First-principles data

crystal, space group, case, theory, remark, highest zone-center phonon [cm⁻¹], measured
Nb5 Ru1, "P4/mmm, No. 123", "+1.6% uniaxial deformation along [100], cell otherwise fixed", PET-OMat-S (machine-learned potential), without LO-TO splitting, 231, -
layered perovskite Sr₂VO₄, -, +3% equibiaxial strain in (001), PET-OMat-S (machine-learned potential), without LO-TO splitting, 609, "unstrained Sr2VO4 (I4/mmm): highest zone-centre phonon = 605 cm⁻¹ (polycrystal, 280 K, Lorentz fit to infrared reflectivity)"
B3 BeS, -, +1% equibiaxial strain in (110), PET-MAD-S 1.6 (machine-learned potential), without LO-TO splitting, 563, -
Ag3 Au1 Se2, "R32, No. 155", [11-20] axis strained uniaxially by +2%, PET-MAD-S 1.6 (machine-learned potential), without LO-TO splitting, 201, -